[DFT (PBE)] hexagonal intermetallic LaGa2 (space group #191): V/N = 24 Å^3/atom [observed: volume = 23.72 Å³/atom (293 K, diffraction)]
[DFT (PBEsol)] SiGe (space group R-3m), +1% uniaxial strain along [11-20]: V/N = 22 Å^3/atom
[PET-MAD-S 1.6 (machine-learned potential)] orthorhombic Ta2Ti2CN3 (space group #25): V/N = 10 Å^3/atom
[PET-MAD-S 1.6 (machine-learned potential)] tetragonal intermetallic La2Pd2Pb (space group #127): V/N = 26 Å^3/atom [observed: volume = 24.87 Å³/atom (diffraction)]